Computed values

B3LYP gives Tl3AsSe3 (R3m) (remark: it relaxed far from the starting structure) a calculated band gap of 2.2 eV. In the lab, Tl3AsSe3 (R3m) shows a band gap of 1.3 eV.
LAK gives SiP2O7 (Pa-3) (remark: without LO-TO splitting) a highest zone-center phonon frequency of 1365 cm-1. When SiP2O7 (Pa-3) is measured, the highest zone-centre phonon is 1234 cm⁻¹ (cubic, polycrystal, Ag mode, Raman spectroscopy).
optB88-vdW gives spinel ZnGa2O4 a bulk modulus of 176 GPa. Experimentally, it has a bulk modulus of 233 GPa (spinel).
DFT-r2SCAN predicts that ferroelectric LiTaO3 (R3c) has a volume of 11 Å³/atom. In the lab, LiTaO3 (R3c) shows a volume of 10.57 Å³/atom (293 K, diffraction).
DFT-HSE06 gives Bi7O5F11 (C2) (r²SCAN-relaxed geometry) (remark: it relaxed far from the starting structure) a calculated least direct gap of 5.31 eV. Measurements on it find a band gap of 4.05 eV (UV-vis diffuse reflectance).
vdW-DF-cx predicts that LiAlSi2O6 (C2/c) has a formation energy of -2.9 eV/atom. As measured, it has a formation enthalpy of -3045 kJ/mol (spodumene, 298 K).
DFT-PBEsol gives Bi4O3(BO3)2 (P21/c) a lattice constant a of 11.146 Å, a lattice constant b of 6.541 Å, a lattice constant c of 11.073 Å and a cell angle β of 90.63 degrees.
DFT-PBE gives chalcopyrite CdSnAs2 an isotropic shear modulus of 22.9 GPa, an isotropic Young's modulus of 59.1 GPa, an isotropic Poisson's ratio of 0.291, an elastic constant C11 of 67.3 GPa, an elastic constant C12 of 37.2 GPa and an elastic constant C13 of 37.5 GPa. When CdSnAs2 (I-42d) is measured, the Young's modulus is 75 GPa.
r2SCAN+D3 predicts that ICl (P21/c) has a volume of 34 Å³/atom. In experiments on it, the volume is 35.72 Å³/atom (diffraction).
r2SCAN+rVV10 gives Pr2Te4O11 (C2/c) (remark: 4f levels left out) a calculated band gap of 3.8 eV.
PBE+U gives chromite (FeCr2O4) a spin moment of Fe of 3.30 μB and a spin moment of Cr of 2.48 μB.
DFT (LDA) gives ceria (CeO2) (Fm-3m) (remark: without LO-TO splitting) a highest zone-center phonon frequency of 446 cm-1. Measurements on it find a highest zone-centre phonon of 464 cm⁻¹ (cubic fluorite, ceramic, 300 K, Raman scattering).
vdW-DF-cx predicts that Cs2HfF6 (P-3m1) has a volume of 20 Å³/atom. In experiments on it, the volume is 19.65 Å³/atom (diffraction).
rev-vdW-DF2 predicts that Na2MnGe2Se6 (I4/mcm) has a volume of 26 Å³/atom. Experimentally, it has a volume of 26.19 Å³/atom (153 K, diffraction).
DFT-r2SCAN gives HgF (I4/mmm) a volume of 18 Å³/atom. In experiments on it, the volume is 18.25 Å³/atom (diffraction).
AM05 predicts that hexagonal FeGe (P6/mmm) has a volume of 14 Å³/atom. Measurements on FeGe (P213) find a volume of 12.89 Å³/atom (diffraction).
DFT (LDA) predicts that B1 RbCl (remark: without LO-TO splitting) has a highest zone-center phonon frequency of 132 cm-1. Experiment gives RbCl (Fm-3m) a highest zone-centre phonon of 118 cm⁻¹ (film, far-infrared transmission).
DFT-HSE06 gives β-MnS (F-43m) a TO phonon at Γ of 279 cm⁻¹.
HSEsol predicts that ZrSe3 (P21/m) has a lattice constant a of 5.380 Å, a lattice constant b of 3.726 Å, a lattice constant c of 9.573 Å and a cell angle β of 97.58 degrees. Experimentally, it has a = 5.411, b = 3.749, c = 9.44 Å (on the paper's own axes).
r2SCAN+rVV10 gives B2 CsCl a lattice constant a of 4.085 Å. Experiment gives it a = 4.11 Å (CsCl type, form stable below 445 C).
r2SCAN+D4 predicts that BiMg2VO6 (Pnma) has a formation energy of -2.5 eV/atom.
DFT (LDA) predicts that CuCrO2 (R-3m) has a spin moment of Cr of 2.01 μB. In experiments on it, the ordered moment is 2.8 μB (single crystal, for Cr, 5 K, neutron diffraction).
DFT-PBE gives La5Ge3 (P63/mcm) a formation energy of -0.7 eV/atom.
B3LYP predicts that Ba3MgSb2O9 (P63/mmc) has a volume of 15 Å³/atom. As measured, it has a volume of 14.21 Å³/atom (diffraction).
DFT-HSE06 predicts that La4FeSb2Se10 (Pbcm) has a calculated least direct gap of 1.84 eV.
HSE06+D3 predicts that Hf2InC MAX phase (P63/mmc) has a Debye temperature of 397 K. As measured, it has a Debye temperature of 330 K (211 MAX phase, calorimetric).
optB86b-vdW gives zircon-type NdVO4 a lattice constant a of 7.360 Å and a lattice constant c of 6.439 Å. When it is measured, a = 7.329, c = 6.436 Å (zircon).
r2SCAN-L gives ZrS3 (P21/m) a lattice constant a of 5.181 Å, a lattice constant b of 3.644 Å, a lattice constant c of 9.210 Å and a cell angle β of 97.55 degrees. Experimentally, ZrS3 (P21/m) has a = 5.124, b = 3.624, c = 8.98 Å (diffraction, on the paper's own axes).
DFT-r2SCAN gives LuCo3 (R-3m) a formation energy of -0.2 eV/atom.
DFT-r2SCAN gives brannerite-type MgV2O6 a volume of 11 Å³/atom. When it is measured, the volume is 11.28 Å³/atom (diffraction).
r2SCAN+D3 gives Ti2InC MAX phase a volume of 15 Å³/atom.
DFT-PBEsol predicts that PbTaSe2 (P-6m2) has a volume of 24 Å³/atom. Experimentally, it has a volume of 23.96 Å³/atom (diffraction).